DFT results

## Ca3AgO4 in Pm-3m
DFT-r2SCAN results
volume per atom: 13.3 A^3/atom

## CaFe2O4-type strontium yttrium oxide
Boltzmann equation in r2SCAN results
off-diagonal share of the lattice thermal conductivity at 300 K from r2SCAN Boltzmann transport: 10.63 %
κL anisotropy (max/min) at 300 K from the r²SCAN phonon BTE: 2.45
smallest principal value of the lattice thermal conductivity tensor at 300 K from the Boltzmann transport equation with r²SCAN: 2.93 W/(m·K)
r2SCAN Boltzmann-equation mean phonon linewidth relative to frequency at 300 K: 2.39 %
average lattice thermal conductivity at 300 K from the Boltzmann transport equation with r2SCAN: 4.41 W/(m·K)
experimental value: thermal conductivity = 7.6 W/(m K) (polycrystal, 99% dense, 300 K, laser flash with DSC heat capacity)

## Mg3Ni3MnO8 in R-3m
r2SCAN+U with the gap of HSE06, with independent particles results
248 nm k value of the film: 0.54
optical constant n of the film at a wavelength of 248 nm: 2.22

## BaMn2(PO4)2 in R-3
r2SCAN+U results
remark: without scattering by spins
κL along a at 300 K (BTE, r2SCAN+U): 2.69 W/(m·K)
r2SCAN+U phonon thermal conductivity in the b direction at 300 K from the Boltzmann transport equation: 2.69 W/(m·K)
κph ∥ c (300 K, BTE, r2SCAN with Hubbard U): 1.45 W/(m·K)
lattice thermal conductivity along the most conductive direction at 300 K (BTE, r2SCAN+U): 2.69 W/(m·K)
directionally averaged isotopically pure lattice thermal conductivity κ_lat at 300 K from the Boltzmann transport equation with r²SCAN+U: 2.28 W/(m·K)

## Sr2SCl2 in R-3m
HSE06+D3 results
volume per atom: 28.6 A^3/atom

## GeSiTe3 in P-31m
Boltzmann equation in r2SCAN+D4 results
off-diagonal share of the lattice thermal conductivity at 300 K from r2SCAN Boltzmann transport: 5.36 %
average frequency-normalised phonon broadening at 300 K from r2SCAN including dispersion interactions: 2.1 %

## LaNi2Ge2 in I4/mmm
DFT-r2SCAN results
ρ: 7.70 g/cm3
E_hull (compound itself excluded from the hull): -26 meV per atom
cohesive energy: 4.89 eV/atom
density of states at the Fermi energy: 0.80 per eV per atom

## SrMgBi2 in I4/mmm, (105) face
DFT-r2SCAN results
E_vac − EF: 3.51 eV